With CHGNet 0.3.0 (machine-learned potential), we obtain for cubic Laves phase Ru2Th ((001) plane strained biaxially by +1%) an energy relative to the unstrained structure of -0.126 meV per atom and an avg. in-plane stress (+ = tension) of -0.114 GPa.
With PBEsol, we obtain for hexagonal close-packed palladium a D(E) averaged from about 0.2 eV below to about 0.2 eV above E_F of 2.375 states/eV per atom.
With HSE06@PBE, we obtain for h-magnesia (initially wurtzite) a theoretical bandgap of 5.2 eV. In the lab, MgO (Fm-3m) shows a band gap of 7.8 eV (direct).
Calculations on Co6NiMn (P4/mmm, #123) with MEAM (force field) yield an elastic constant C44 of 99.93 GPa, a Hill-averaged Poisson ratio of 0.316, a longitudinal wave velocity of the polycrystalline aggregate of 5.940 km/s, a shear sound speed (polycrystalline) of 3.084 km/s and a Debye characteristic temperature from elastic data of 460.9 K.
With PBEsol, we obtain for HfZrGe2O8 (I-4) (+1.6% biaxial strain in the (001) plane) (remark: doubtful) a hole conductivity effective mass (directional harmonic mean) of 5.342 m0.
With PBE, we obtain for CoLi2Cl4 (Cmmm, #65) (+1.6% [100] uniaxial strain) a net magnetic moment μ of 0.4 μ_B/atom. In the lab, unstrained CoLi2Cl4 (Cmmm) shows a saturation moment per atom of 0.34 μB (powder, in a saturating field, 2.5 K, SQUID magnetisation at 70 kOe).
Calculations on Ge5C3 (P-43m, #215) with PBE yield an empirically predicted hardness H_V of 14.26 GPa, a longitudinal wave velocity of the polycrystalline aggregate of 6.644 km/s, a shear sound speed (polycrystalline) of 4.105 km/s and a Debye characteristic temperature from elastic data of 549.2 K.
Calculations on rock-salt LaTe (Fm-3m) with PBEsol yield a volume per atom of 33 A^3/atom. In experiments on it, the volume is 33.22 Å³/atom (diffraction).
Calculations on BiVC2 (R3m) with r2SCAN+rVV10 yield a theoretical minimum direct band gap of 0.897 eV.
With LDA, we obtain for BiNbC2 (P63mc) (at 2 GPa) a volume per atom of 18 A^3/atom.
With SCAN, we obtain for bct Sn (I4/mmm) (-1.2% uniaxial strain along [100]) a D(E) averaged from about 0.2 eV below to about 0.2 eV above E_F of 0.513 states/eV per atom, an average band velocity magnitude at E_F of 15.78 10⁵ m/s, an energy relative to the unstrained structure of 0.360 meV per atom and a uniaxial stress (tension positive) of -0.492 GPa.
Calculations on CuAu-ordered Ga2AsSb (P-4m2) with vdW-DF-cx yield a volume per atom of 26 A^3/atom.
With PBE0, we obtain for perovskite-type RbNbO3 (Amm2) a theoretical bandgap of 4.3 eV.
With PBEsol, we obtain for manganese bismuth (P6_3/mmc, #194) ((0001) plane strained biaxially by +2.4%) a D(E) averaged from about 0.2 eV below to about 0.2 eV above E_F of 0.490 states/eV per atom, an average band velocity magnitude at E_F of 5.372 10⁵ m/s, a spin polarization near the Fermi level of 11.03 %, a largest local spin magnetic moment μ_spin of 3.313 μ_B and an avg. in-plane stress (+ = tension) of 2.711 GPa. Measurements on unstrained MnBi (low-temperature phase (LTP), P63/mmc) find an ordered moment of 3.8 μB (for Mn, low temperature, approximate, neutron scattering).
Calculations on AlNb (P4/mmm, #123) with SevenNet-l3i5 (machine-learned potential) (remark: without LO-TO splitting) yield a highest optical phonon frequency at Γ of 256 1/cm.
Calculations on Sn2GeSiO8 (Cmmm) (+1.5% uniaxial strain along [010]) with PBEsol yield an a-axis length of 6.372 angstrom, a cell length b of 6.589 angstrom, a c-axis length of 5.998 angstrom, a mass density of 6.148 g/cc, a mean nearest-neighbor separation of 1.868 angstrom and a shortest center-to-vertex distance in the Sn coordination polyhedron of 2.020 angstrom.
With PBE, we obtain for a freestanding sheet of TiSTe (remark: doubtful) a D(E) averaged from about 0.2 eV below to about 0.2 eV above E_F of 0.353 states/eV per atom.
With PBE, we obtain for a freestanding sheet of ordered WSe1.5Te0.5 (isotropic in-plane strain of +2%) an energy relative to the unstrained structure of 9.884 meV per atom and a mean in-plane 2D stress (positive = tensile) of 2.425 N/m.
Calculations on NiCo4Fe (P3m1, #156) with EAM (force field) yield a lowest zone-center optical phonon frequency (negative if imaginary) of 62.55 1/cm.
Calculations on HfSi5C6 (P3m1, #156) with GFN1-xTB (tight binding) (remark: without LO-TO splitting) yield a highest optical phonon frequency at Γ of 857 1/cm.
Calculations on a sheet of MoReS4 (+1.6% biaxial strain in its plane) with WC yield a D(E) averaged from about 0.2 eV below to about 0.2 eV above E_F of 0.586 states/eV per atom.
Calculations on GaZnPS (R3m, #160) ((0001) plane strained biaxially by -1%) with LDA yield an energy relative to the unstrained structure of 2.427 meV per atom and an avg. in-plane stress (+ = tension) of -1.961 GPa.
Calculations on wurtzite AlSb (P63mc) (+2.4% biaxial strain in the (0001) plane, other dimensions held) with PBE (remark: doubtful) yield a static ε_r of 14. Experiment gives unstrained AlSb (zincblende, F-43m) a static permittivity of 11.
With MACE-MPA-0 (machine-learned potential), we obtain for Cr3Ta3C4 (P3m1, #156) (remark: without LO-TO splitting) a highest optical phonon frequency at Γ of 668 1/cm.
Calculations on GeC3Si6 (Cm, #8) ((001) plane strained biaxially by -1%) with PBEsol yield a volume per atom of 14 A^3/atom.
With r²SCAN, we obtain for δ-hafnium mononitride (remark: doubtful) an average band velocity magnitude at E_F of 11.20 10⁵ m/s.
With LDA, we obtain for TaWRh3Cu (R3m) a mass density of 14.48 g/cc, a mean nearest-neighbor separation of 2.530 angstrom, an a-axis length of 5.061 angstrom, a c-axis length of 11.43 angstrom and an average Rh-site bond length (6 nearest neighbors) of 2.487 angstrom.
Calculations on NbTi3Si8 (Pmm2) (-2% uniaxial strain along [100]) with PET-OMat-S (machine-learned potential) yield an energy relative to the unstrained structure of 3.630 meV per atom and a uniaxial stress (tension positive) of -3.989 GPa.
Calculations on ordered Hf0.5Zr0.5O2 (P-4m2, #115) (+3% biaxial (100) strain at constant perpendicular cell length) with GW (G0W0@PBE) yield a theoretical minimum direct band gap of 5.848 eV.
Calculations on cinnabar (HgS) (P3221) (-2% biaxial strain in the (0001) plane) with HSE06 yield a theoretical bandgap of 1.8 eV. Experimentally, unstrained HgS (red HgS, P3121) has a band gap of 2.1 eV.
Calculations on InGa2As3 (P3m1) (+1.6% biaxial strain in the (10-10) plane) with PBEsol (remark: without LO-TO splitting) yield a highest optical phonon frequency at Γ of 246 1/cm.
With LDA, we obtain for ReSSe (P-1, #2) ((001) plane strained biaxially by -2%) a theoretical minimum direct band gap of 1.389 eV. In the lab, unstrained ReSSe (alloy, P-1) shows an optical gap of 1.39 eV (exciton peak in optical absorption).